Calculated properties

Task: estimate the LDA result for TiPtS2Se2 in P-3m1 (at 1.5 GPa).
Answer: atomic volume 18.0 Å3/atom

Q: What does TPSSh give for tricalcium dinitride (Ca3N2) in P-3m1 (under biaxial strain of -2.4% in the (10-10) plane)?
A: The atomic volume is 17.2 Å3/atom.

Task: estimate the optB86b-vdW result for In3AlN4 in R-3m.
Answer: atomic volume 11.7 Å3/atom

Q: What does r²SCAN+D3(BJ) give for K2AcLaS4 in P2/m?
A: The atomic volume is 29.6 Å3/atom.

Experimentally, NaH2N (Fddd) has a volume of 11.79 Å³/atom (diffraction).
Task: estimate the HSE06+D3 result for NaH2N in P-42_1m.
Answer: atomic volume 9.6 Å3/atom

Task: estimate the rVV10 result for BiSbOS2 in P4/nmm.
Answer: atomic volume 21.8 Å3/atom

Task: estimate the MACE-MPA-0 (machine-learned potential) result for Hf4CO3 in P4/mmm.
Answer: atomic volume 11.8 Å3/atom

Task: estimate the PBEsol result for TiAgZnIn in Cmm2.
Answer: atomic volume 16.9 Å3/atom

Task: estimate the LAK result for RuNiMgGa in F-43m.
Answer: atomic volume 13.7 Å3/atom

As measured, TiNi (P21/m) has a volume of 13.70 Å³/atom (diffraction).
Task: estimate the optB88-vdW result for titanium nickelide (TiNi) in Pnma.
Answer: atomic volume 13.6 Å3/atom

Task: estimate the r²SCAN+rVV10 result for Pb5S2Se2Te in R3m (-1% strain applied along the [0001] axis).
Answer: atomic volume 28.7 Å3/atom

Task: estimate the PBEsol result for In6GaAs3Sb4 in Cm.
Answer: atomic volume 30.8 Å3/atom

Task: estimate the vdW-DF3-opt1 result for CsMg4Sb3 in P4/mmm.
Answer: atomic volume 31.1 Å3/atom

Q: What does PBEsol give for ZrSi2O6 in P-31m?
A: The atomic volume is 9.4 Å3/atom.

Task: estimate the PBEsol result for WNbGeSi3 in P4/mmm.
Answer: atomic volume 14.2 Å3/atom

Task: estimate the PBEsol result for Ag4TiTe2S2 in C2.
Answer: atomic volume 24.3 Å3/atom